According to MEAM (force field), α-Ti in P63/mmc, hexagonal (+0.5% uniaxial strain along [11-20]) has an atomic volume of 17.6 Å³/atom. Measurements on unstrained Ti (P63/mmc) find a volume of 17.66 Å³/atom (diffraction).

At the SCAN level, Sc2RuGa in P4/mmm, tetragonal (at 1.5 GPa) shows an atomic volume of 17.3 Å³/atom.

At the r2SCAN-L level, LiSi2As3 in Imm2, orthorhombic shows an atomic volume of 21.5 Å³/atom.

According to mBEEF, WC-type ZrTe (+0.8% biaxial strain in the (10-10) plane) has an atomic volume of 23.8 Å³/atom. As measured, unstrained ZrTe (P-6m2) has a volume of 23.63 Å³/atom (diffraction).